First-principles data

[DFT-PBEsol] hexagonal As1 C2 Mn4 Ni1 [P-6m2], -0.8% (11-20) biaxial strain: relative change in the (11-20) interplanar spacing = 0.707 %
[DFT-PBEsol] tetragonal Cr2 Fe2 Ni3 Pt1 [I4mm]: E_form = -0.05 eV atom⁻¹
[evGW0@r2SCAN] rhombohedral As7 B3 Ga4 [R3m], +2% (0001) biaxial strain: computed Eg (direct) = 0.850 eV
[TPSSh] trigonal Mn1 Se1 [P-3m1]: computed Eg (direct) = 2.415 eV, largest local spin magnetic moment μ_spin = 4.305 μB, median optical transition energy = 5.904 eV [measured: Mn1 Se1 (F-43m): band gap 3.4 eV (film)]
[GFN1-xTB (tight binding)] trigonal B5 Ga1 P6 [P3m1]: volume per atom = 13.6 Å^3/atom
[SevenNet-l3i5 (machine-learned potential)] monoclinic Mg2 O8 Ti3 [C2/m]: GH = 39.93 GPa, E_Hill = 109.3 GPa, νH = 0.369, speed of sound (longitudinal, polycrystalline) = 7.246 km/s, S-wave velocity of the polycrystalline material = 3.300 km/s, elastic Debye temperature θD = 495.7 K
[DFT-HSE06] C18H19F2FeN6O3S2 [Cc]: largest local spin magnetic moment μ_spin = 4.010 μB
[B3PW91] Na2TlCl5 [I4mm]: strong-absorption onset (α = 10 μm⁻¹) = 4.506 eV, R at 589 nm = 4.646 %, refractive index at a wavelength of 589 nm = 1.550, extinction coefficient at 589 nm = 0.000, refractive index at a wavelength of 193 nm = 1.817, extinction coefficient at 193 nm = 0.644